* TiPtSi2 (P21/m): WC volume 15.5 Å³ per atom
* TaWCo6 (P-6m2), biaxial ε∥ = -2%, (10-10) plane: GGA-PBE volume 11.5 Å³ per atom
* MgSnO2 (P4mm): PBE+D3(BJ) volume 17.2 Å³ per atom
* zinc-blende aluminum monophosphide: GGA-PBE volume 20.9 Å³ per atom
* rutile molybdenum(IV) oxide (P42/mnm), +2.4% uniaxial deformation along [001]: CHGNet 0.3.0 (machine-learned potential) volume 12.3 Å³ per atom [measured: unstrained MoO2 (P42/mnm): volume 11.02 Å³/atom (diffraction)]
* CdB4Ge (Pmmm): PET-MAD-S 1.6 (machine-learned potential) volume 10.9 Å³ per atom
* Zr2TiNiSi4 (Pm): GGA-PBEsol volume 15.6 Å³ per atom
* Y6AuCd (Pm-3), at 6 gigapascals: GGA-PBEsol volume 24.0 Å³ per atom
* titanium orthosilicate (TiSiO4) (Cmmm), biaxial ε∥ = -1%, (001) plane: PET-OMat-S (machine-learned potential) volume 9.2 Å³ per atom
* In4TeSeS2 (P3m1): LDA volume 27.8 Å³ per atom
* WGeSi (I4mm): LDA volume 13.9 Å³ per atom
* Ge4SSe3 (Pm), +1% uniaxial strain along [001]: LDA volume 21.2 Å³ per atom
* ordered CdSe0.25Te0.75 (P-4m2): GGA-PBEsol (remark: doubtful) volume 32.7 Å³ per atom
* GeBi4Te7 (P-3m1), at 4 GPa: rev-vdW-DF2 volume 30.6 Å³ per atom
* Mo2SSe2Te (P3m1), biaxial ε∥ = +0.5%, (0001) plane: rev-vdW-DF2 volume 21.0 Å³ per atom
* TiW3Al2C2 (P-3m1), ordered, space group P-3m1, 17% unlike pairs: GGA-PBEsol volume 13.1 Å³ per atom
* Ga4Te2SeS (P3m1): PBEsol+D3 volume 26.3 Å³ per atom
* Ta3W2C3Si2 (R3m): PET-OMAD-S (machine-learned potential) volume 12.8 Å³ per atom
* ordered InSe0.75S0.25 (P-6m2): PET-MAD-S 1.6+D3(BJ) (machine-learned potential) volume 28.5 Å³ per atom
* PbSc2HfO6 (P4/mmm): SevenNet-0 (machine-learned potential) volume 12.9 Å³ per atom
* TmCo9Si4 (I4/mcm): GGA-PBE volume 12.0 Å³ per atom
* YAl3N4 (Cmmm): GGA-PBE volume 10.1 Å³ per atom
* wurtzite boron monophosphide: MACE-MPA-0+D3(BJ) (machine-learned potential) volume 11.4 Å³ per atom [measured: BP (F-43m): volume 11.77 Å³/atom (diffraction)]
* Li2Cu2SnS4 (I-42m): GGA-PBE volume 20.2 Å³ per atom